Computed values

We ran DFT-r2SCAN on Ni3Ge2 (space group P63/m) and found that its net magnetic moment μ is 0.00 μ_B/atom. When Na7Bi2Nb5O21 (space group R3) is calculated with DFT-r2SCAN, the bulk modulus B_0 is 79 GPa. When Ni2N (space group P42/mnm) is calculated with DFT-r2SCAN, the calculated band gap E_g is 0.00 eV. When Mg5CdS6 (space group C2/m) is calculated with DFT-r2SCAN, the average volume per atom is 18.1 Å³ per atom. When the (310) surface plane of gamma′-Fe3PtN is calculated with DFT-r2SCAN, the WF is 4.24 eV. We ran DFT-r2SCAN on TaVAl2B8 (space group Pmma) and found that its calculated density is 6.06 g cm⁻³, its energy above the convex hull of competing phases is 28 meV per atom and its density of states at the Fermi level is 0.08 per eV per atom. Experiment gives NiSi2 (Fm-3m) a volume of 13.17 Å³/atom (diffraction). We ran DFT-PBEsol on NiSi2 (space group Fm-3m) and found that its average volume per atom is 13.0 Å³ per atom. When MnZnGe (space group Amm2) is calculated with DFT-r2SCAN, the calculated density is 6.63 g cm⁻³, the energy above the convex hull of competing phases is 111 meV per atom, the cohesive energy (E_coh) is 2.86 eV/atom and the density of states at the Fermi level is 0.27 per eV per atom.